First-principles data

Crystal, Space group, Case, measured, Functional, Remark, Result
LaNiSi, I4₁md, -, -, PET-OMat-S (machine-learned potential), -, V/N 20 A^3/atom
SnCuPF, P4/mmm, "neutral Cu vacancy, 32-atom cell, from the pure elements", -, DFT (r2SCAN), doubtful: it includes the strain energy of another functional's geometry, energy of formation -0.1 eV
ordered Zr₀.₅Ti₀.₅O₂, -, "(001)-oriented film, t_film ≈ 8 Å, surface ∥ parent {001}_tet", -, DFT (PBE), -, ionisation energy 6.2 eV
In₅GaP₆, P3m1, "neutral Inᵢ center, periodic cell with 36 atoms", -, DFT (PBEsol), doubtful, total spin moment ms of the cell 0.023 μ_B; largest local spin magnetic moment μ_spin 0.002 μ_B
Ag2S, Cmcm, "Br substituting for S, under -2.4% of biaxial strain in the (001) plane, 1 in 8", "undoped Ag2S (α, monoclinic): band gap 1.0 eV (298 K, approximate value)", DFT (PBEsol), -, computed widest band gap in the vicinity of the Fermi level 0.383 eV; computed electronic gap between occupied and empty levels 0.000 eV
Ag₁₀SbPS₈, Cm, -, -, DFT (LDA), doubtful: it includes the strain energy of another functional's geometry, mixing enthalpy with respect to Cmc21 Ag₅SbS₄ and Cmc21 Ag₅PS₄ 2.582 meV per atom
Ta₂Ga₃, -, "(100)-oriented film, approx. thickness: 10 Å, orientation: {310} (parent cubic basis), substitution: Al for outermost Ga", -, DFT (PBE), -, computed bandgap energy 0.0 eV
Al₂InGaSb₄, P4̄2m, -, -, WC, doubtful: it includes the strain energy of another functional's geometry, mixing enthalpy with respect to P4̄3m Al₃InSb₄ and P4̄3m InGa₃Sb₄ 2.412 meV per atom
HfGeSi₄N₈, I4̄, -, -, DFT (PBE), -, formation energy per atom -0.8 eV per atom
2H-WS2, P63/mmc, "P substituting for S, 1 in 16", -, rev-vdW-DF2, -, lattice parameter a 3.183 Å; cell length c 12.20 Å; average nearest-neighbor distance at the 3-coordinate dopant site 2.425 Å; relative change in volume per atom -0.749 %
ordered W₀.₅Mo₀.₅, Cmmm, -, -, EAM (force field), -, V/N 16 A^3/atom
Au, -, "(110)-oriented film, ~9 Å thick, outermost Au replaced by Cu", -, DFT (PBE), -, work function φ 4.5 eV
L10 NiFe(110) slab, P4/mmm, film thickness 7.1 Å, -, DFT (PBE), -, N(E) within ~0.2 eV of EF 1.086 states/eV per atom; largest local spin magnetic moment μ_spin 2.977 μ_B
WMoTeS₃, -, 2D form, -, hybrid DFT (HSE06), doubtful, electron affinity (EA) 3.4 eV
HfTiGe₂Si₂, F222, "Zr_Ti center, on 1 of 6 sublattice sites", -, DFT (r2SCAN), -, energy of substitution -0.3 eV
Mg₂Al₃InS₈, R3̄m, -, -, PET-OMAD-S (machine-learned potential), -, bulk elastic modulus 77 GPa
Al₂Ga₂SbAs₃, Cmm2, -, -, DFT (LDA), -, computed bandgap energy 0.3 eV
K₄SnTe₄, P4̄3m, "neutral V_Sn center, periodic cell with 36 atoms", -, HSE06+D3(BJ), -, computed widest band gap in the vicinity of the Fermi level 0.998 eV; computed electronic gap between occupied and empty levels 0.714 eV; total spin moment ms of the cell 4 μ_B; largest local spin magnetic moment μ_spin 0.439 μ_B
Fe₂PCl, -, "Si_P center in a sheet, with 25% silicon", -, DFT (PBEsol), -, thickness d from the bottommost to the topmost atom 3.216 Å; average nearest-neighbor distance at the 4-coordinate dopant site 2.303 Å; ΔA_atom/A_atom 0.367 %
rock-salt ZrN, -, -, "band gap 0 eV (a metal, no gap)", vdW-DF, -, computed bandgap energy 0.0 eV
HfTiN(010) slab, Cmmm, film thickness 7.5 Å, -, DFT (PBE), -, work function φ 3.6 eV
HfZr₂CN₂, P3m1, "neutral V_N center (next to 3 Hf and 3 Zr), supercell size: 24 atoms, reference: pure elements", -, DFT (PBE), -, energy of formation 3.2 eV
AuBr, -, "I substituting for Br in a sheet, 1 in 18", -, PBEsol+D3(BJ), doubtful: it includes the strain energy of another functional's geometry, energy of substitution 0.0 eV
Pb₆Zn₂Se₃Te₅, Amm2, -, -, hybrid DFT (HSE06), -, computed bandgap energy 0.3 eV
MgCdZn₂O₄, R3m, "N_O center (next to 4 Zn), +0.75% biaxial strain in the (0001) plane (indexed on the ordered cell), 25% N doping", -, RPBE, -, computed electronic gap between occupied and empty levels 0.000 eV
corundum V₂O₃(0001) slab, R3̄c, film thickness 9.5 Å, -, optB88-vdW, -, N(E) within ~0.2 eV of EF 0.530 states/eV per atom; spin polarisation in the vicinity of the Fermi level 56.75 %; largest local spin magnetic moment μ_spin 1.974 μ_B
B1 SrSe(110) slab, -, film thickness 11.0 Å, "bulk SrSe (Fm-3m): band gap 3.81 eV (single crystal, optical spectra)", GLLB-SC, -, computed bandgap energy 4.1 eV
HfZrTi₂O₈, I4̄, "neutral V_Ti center (site 1 of 2), supercell size: 24 atoms, reference: pure elements", -, DFT (PBE), -, energy of formation 14.8 eV
YScGaN3, P3m1, -, -, hybrid DFT (HSE06), -, computed widest band gap in the vicinity of the Fermi level 1.825 eV; computed electronic gap between occupied and empty levels 1.825 eV
Nb₂CN, Imm2, "S_N center, on 1 of 8 sublattice sites", -, DFT (r2SCAN), -, lattice parameter a 3.029 Å; b-axis length 5.783 Å; cell length c 5.244 Å; average nearest-neighbor distance at the 6-coordinate dopant site 2.386 Å; relative change in volume per atom 2.723 %
Hf₃Sn₃N₈, R3̄m, "neutral V_Sn center (6-fold site), periodic cell with 28 atoms", -, DFT (PBE), "doubtful: the moment doesn't fit the electron count, so bands are partly filled on this k-mesh", computed electronic gap between occupied and empty levels 0.000 eV
CaBrCl(110) slab, P2/m, film thickness 3.5 Å, -, DFT (r2SCAN), -, surface energy γ 0.3 J/m^2